Calculated properties

Nb-doped InGaZnO4 (R3m, 6.25% of In sites, 7.7×10²⁰ cm⁻³), Ga/Zn layer-ordered crystal, charge-neutral dopants repeated periodically, cell at the pristine-host r2SCAN lattice, dopant site 3m, spin-orbit omitted / TASK on r2SCAN geometries (remark: the same calculation in HSE06 missed its lab check; another form is close in energy, and other methods may prefer it; dopant states pin the Fermi level, so the carrier count is an estimate) / Burstein–Moss shift ΔEBM (undoped host, rigid bands, same electron concentration): 0.830 eV / optical effective mass for the same electron doping modeled by a rigid Fermi-level shift in the undoped host: 0.385 mₑ / unscreened plasma frequency ħω_p (rigid-band model of the undoped host, same electron density): 1.50 eV
H/Ge(100)-(2×1) at 1 ML coverage (one H on each dimerized Ge), those unreacted Ge-H bonds that were held in place (7 per cell) around the step Ge-H* + Hf(NEtMe)4 → Ge-NEtMe* + HfH(NEtMe)3, 1.3 nm² surface cell / finite-field PBEsol (remark: not checked against measurements; the product may have lower forms; each bond is taken as a local mode) / sum of the infrared intensities of their stretching vibrations after the step, for light polarized along the surface normal: 147 km/mol
a-InGaO (In:Ga = 1:1), O atom (bonded to 1 In and 2 Ga at 1.84 to 2.18 Å), undefected host, quenched structure no. 6 / r2SCAN with semicore states (remark: such values missed their lab check; a learned potential made the glass) / oxygen-17 quadrupolar coupling C_Q: 4.04 MHz
Be-doped BP (F-43m, 3.12% of B sites substituted, 1.3×10²¹ cm⁻³), periodically repeated neutral dopants, lattice constants fixed at the undoped r2SCAN values, no SOC / r²SCAN (remark: the same calculation in HSE06 missed its lab check) / calculated band gap change of the undoped host at the same hole concentration in a jellium background: 0.020 eV / Drude effective mass of the pure host with as many valence-band holes on a homogeneous negative background: 0.417 mₑ / unscreened plasma energy of the undoped host at the same hole concentration with a jellium background: 2.11 eV
symmetrically dimerized bare diamond(100)(2×1) surface, surface C atom (bonded to H and 3 C; 0.1 Å above the adsorbate-free surface's top heavy atom) beside reacted H2O (split into OH (on C) and H (on C)), at a coverage of 0.99/nm² / r2SCAN on r2SCAN+rVV10 geometries (remark: other products may be lower) / Bader charge on C in the ground state: 0.01 e / Q_Bader of C (final state, incl. core-hole charge): -0.99 e
complexation reaction [Fe(C2H8N2)2(H2O)2]³⁺ + C2H8N2 = [Fe(C2H8N2)3]³⁺ + 2 H2O in water, ligand, in any protonation state: ethylenediamine / ωB97M-V/SMD//B3LYP-D4 with no outer waters (remark: this method missed its lab check; the method's mean absolute error on like measurements is 9.3 log units) / lg K for complex formation at 25 °C: 19.0 / standard Gibbs free energy of reaction at 25 °C: -108.5 kJ/mol
HfOsP (P-62m) / RPBE (remark: the lattice has imaginary phonons at 295 K in one or more functionals) / a: 6.4505 angstrom / c-axis lattice parameter: 3.8689 angstrom; vs experiment: a = 6.417, c = 3.792 Å (powder X-ray diffraction)
H2 adsorbed on Al-terminated Al3Ta(110) precovered with 21.5 H per nm², 1.4 nm² cell / rev-vdW-DF2 (remark: the layer is metastable) / total net Bader charge summed over the adsorbate atoms: 0.00 e / change in surface work function after adsorption: -0.01 eV / wavenumber of the stiffest harmonic adsorbate mode: 4260 cm⁻¹
WF6 adsorbed on AlN(10-10), with one F on each top Al and one H on each top N, coverage 1.08 per nm², intact / r2SCAN+rVV10 / slab deformation energy: 0.00 eV / E_def(adsorbate): 0.02 eV / interaction term of the adsorption energy, with adsorbate and surface in their deformed geometries: -0.50 eV / ΔEc,nl on adsorption (nonlocal dispersion term): -0.25 eV
alpha-quartz SiO2 (P3221), interstitial Ir, charge +3, atom: Si with 4 O at 1.56 to 1.71 Å, 2.8 Å from the defect / r2SCAN ΔSCF (remark: such values missed their lab check; the frozen core may make Si's shifts 10 to 20% too large) / Si 2p core-level shift relative to the perfect crystal: 3.36 eV / initial-state contribution to the Si 2p core-level shift relative to the perfect crystal: 3.52 eV / final-state relaxation contribution to the Si 2p BE shift from the perfect-lattice value: -0.16 eV
c-BN, cobalt at the boron position, charge -1, spin 3/2, about Td symmetry, nucleus: N with 4 B at 1.56 to 1.58 Å, 3.0 Å from the atom with the most spin, mean of 12 alike / DD-PBE0 on HSE06 geometries / isotropic hyperfine parameter A_iso of ¹⁴N: 0.34 MHz / ¹⁴N dipolar HFCC A_dip (A∥ = A_iso + 2A_dip): 0.20 MHz / ¹⁴N nuclear quadrupole coupling constant: -0.18 MHz / integrated spin magnetization in the atom's Voronoi volume: 0.005 electrons
rupture of the Si–N linkage of Si(NH2)F2-NHSiH3, a molecular model of silicon nitride, by HF together with H3PO4 in aqueous medium, extra explicit H2O: 3, etchant: 1 mol/L, preassociated, mechanism: associative / PBE0-D3(BJ)/SMD//B3LYP-D4 (remark: this method missed its lab check; no saddle was found, so a constrained structure stands in for it; in ωB97M-V/SMD it lies below a neighboring minimum, so is no barrier from that side) / Gibbs free energy of the fourth transition state (Si-O bond cleavage) relative to the separated reactants at 25 °C: -20.8 kJ/mol
adsorbate-free Cu(111), surface Cu atom (bonded to 9 Cu, and to O of the adsorbate; 0.1 Å above the adsorbate-free surface's top heavy atom; one of 3 alike) beside intact adsorbed Ge(OMe)4, at a coverage of 1.14/nm² / r2SCAN+rVV10 (remark: at best metastable, as a reacted form is lower) / shortest Cu-Cu bond distance: 2.49 angstrom / maximum bond distance r_max(Cu–Cu): 2.61 angstrom / d(Cu–O_ads): 1.99 angstrom
clean (100) surface of silicon with p(2×2) ordering of buckled dimers, Cl atom (bonded to Si of the surface) of reacted MoO2Cl2 (split into ClMoO2 (on Si) and Cl (on Si)), at a coverage of 0.85/nm² / r2SCAN on r2SCAN+rVV10 geometries (remark: other products may be lower) / Bader charge on Cl in the ground state: -0.76 e / Q_Bader of Cl (final state, incl. core-hole charge): -0.03 e / adsorbate's uptake of Bader electrons in response to core ionisation (overstates the charge transfer): 0.24
GaAl3P4 (P-43m), potassium at the gallium position, atomically ordered alloy / DD-RSH-CAM / zero-phonon line for electron capture in charge state 0: 1.38 eV / lattice reorganization energy λ (e⁻ capture, initial q = 0): 0.22 eV / mean energy of the phonons coupled to electron capture by a center of charge 0: 28 meV / classical barrier for nonradiative electron capture in the 0 charge state: 1.54 eV / emission peak energy for radiative electron capture in charge state 0: 1.16 eV / PL FWHM (300 K, electron capture, initial charge 0): 0.26 eV
reaction Ru(cymene)(tmm)* → Ru(cyclo[C(C(CH3)2)CHCHC(CH3)CHCH])(tmm)* + H* on Ru(0001) precovered with 7.5 CO per nm², 1.59 nm² cell, cymene: p-cymene, tmm: trimethylenemethane / RPBE//rev-vdW-DF2 (remark: the barrier may be far too high, as the path may not begin at the reactant's lowest pose; the reactant is unbound in this method, so this means little) / reaction barrier measured from the adsorbed reactant: 2.52 eV